First-principles data

M'-YTaO4 (space group P2/c) was studied in DFT (PBEsol), where its calculated direct gap E$_{g}$,dir equals 4.377 eV. Experimentally, YTaO4 (C2/c) has a band gap of 5.0 eV (transmittance). Within DFT (r2SCAN), Ti7W6O30 (space group P3) is found to have a lowest zone-centre optic mode frequency (negative when imaginary) of 42.53 cm-1. Within HSE06+D3, monoclinic ZrS$_{3}$ (space group P2$_{1}$/m) (+4.5% shear strain between [001] and [010]) is found to have an average nearest-neighbor distance of 2.319 Å, a shortest center-to-vertex distance in the Zr coordination polyhedron of 2.591 Å and a largest Zr–ligand distance in the first coordination shell of 2.714 Å. monoclinic BaSrGe$_{4}$ (space group P2/m) was studied in SevenNet-0 (machine-learned potential), where its G$_{Hill}$ equals 8.83 GPa, its VRH-averaged elastic modulus E equals 24.69 GPa, its Poisson's ratio (Hill) equals 0.399, its polycrystalline longitudinal sound velocity equals 3.181 km s⁻¹, its speed of sound (shear waves, polycrystal) equals 1.306 km s⁻¹ and its elastic-constant Debye temperature T$_{D}$ equals 145.7 K. Within DFT (PBEsol), tetragonal Sc$_{2}$Rh$_{4}$Pd$_{2}$B (space group I4/mmm) is found to have an elastic tensor component C$_{33}$ of 294.1 GPa, an elastic tensor component C$_{44}$ of 82.04 GPa, a Poisson's ratio (Hill) of 0.321, a polycrystalline longitudinal sound velocity of 5.748 km s⁻¹, a speed of sound (shear waves, polycrystal) of 2.950 km s⁻¹ and an elastic-constant Debye temperature T$_{D}$ of 407.7 K. Within hybrid DFT (HSE06), tetragonal Pd$_{2}$C (space group I4/mcm) (remark: doubtful) is found to have a density of states within about 0.2 eV of the Fermi energy of 0.281 states/eV per atom. 2H-ScCuO2 (space group P63/mmc) (+2.4% shear strain between [1-100] and [11-20]) was studied in CHGNet 0.3.0+D3(BJ) (machine-learned potential), where its E(ε) − E(0) equals 0.987 meV/atom and its shear component of the stress tensor equals 1.064 GPa. Within DFT (PBEsol), GaAl4Sb2As3 (space group I-4m2) (remark: doubtful) is found to have a static dielectric constant of 13.8. Within TM, hexagonal PtNi$_{3}$Si$_{2}$ (space group P-6m2) (at 1.5 GPa) is found to have a density of states within about 0.2 eV of the Fermi energy of 0.548 states/eV per atom. Within WC, cubic CsPbBr$_{3}$ is found to have an electron effective mass m* of 0.19 m₀. Within DFT (r2SCAN), tetragonal CoPd$_{4}$ (space group I4/m) (spins alternating (001) planes) is found to have a density of states within about 0.4 eV of the Fermi energy of 1.466 states/eV per atom and a largest local spin magnetic moment μ$_{spin}$ of 2.322 Bohr magnetons. Within EAM (force field), Ni2Co4Al3 (space group P-3m1) (remark: without LO-TO splitting) is found to have a highest Γ-point phonon frequency of 339 cm-1. trigonal TiPtSe$_{4}$ (space group P-3m1) was studied in rev-vdW-DF2, where its formation energy equals -0.74 eV atom⁻¹. tetragonal Co$_{4}$Fe$_{3}$Ni (space group P-4m2) (at 12 GPa) was studied in DFT (PBEsol), where its a-axis lattice constant equals 3.395 Å, its c equals 7.064 Å, its calculated density equals 9.421 g/cm^3, its average nearest-neighbor distance equals 2.401 Å, its shortest center-to-vertex distance in the Co coordination polyhedron equals 2.401 Å and its largest Co–ligand distance in the first coordination shell equals 2.479 Å. tetragonal CoNb$_{2}$O$_{6}$ (space group P4$_{2}$/mnm) was studied in DFT (PBEsol), where its cell volume per atom equals 11.2 Å³ per atom. Measurements on CoNb2O6 (Pbcn) find a volume of 11.32 Å³/atom (diffraction). rhombohedral AlB$_{6}$N$_{7}$ (space group R3) was studied in TASK, where its electron effective mass m* equals 0.85 m₀. orthorhombic WMoRuIr$_{5}$ (space group Pmm2) was studied in PET-OMAD-S (machine-learned potential), where its cell volume per atom equals 14.2 Å³ per atom. Within PET-OMat-S+D3(BJ) (machine-learned potential), monoclinic Cd$_{5}$Mg$_{2}$STe$_{6}$ (space group Cm) is found to have a formation energy of -0.53 eV atom⁻¹. CaLaGdCu6 (space group P6/mmm) was studied in PBEsol+U, where its calculated VBM–CBM gap equals 0.00 eV. monoclinic Mn$_{2}$IrO$_{4}$ (space group P2/m) was studied in DFT-LDA (remark: doubtful: it includes the strain energy of another functional's geometry), where its total-energy difference E − E(ordered Cmmm) equals 101.2 meV/atom. hexagonal NbIrSi (space group P-62m) (on the lattice of MoIrSi) was studied in DFT (PBEsol), where its average nearest-neighbor distance equals 2.435 Å and its ⟨d⟩ from the Nb site to its 15 NNs equals 2.899 Å. Within WC, tetragonal Tl$_{2}$CdGeS$_{4}$ (space group I-42m) is found to have a hole effective mass (harmonic mean over directions) of 0.764 m₀. B1-MoN (space group Fm-3m) was studied in RPA@r2SCAN, where its total energy with respect to the P63/mmc structure equals 350.6 meV/atom. rhombohedral Zn$_{4}$Pb$_{3}$Se$_{3}$Te$_{4}$ (space group R3m) was studied in PET-MAD-S 1.6 (machine-learned potential) (remark: without LO-TO splitting), where its highest Γ-point phonon frequency equals 204 cm-1.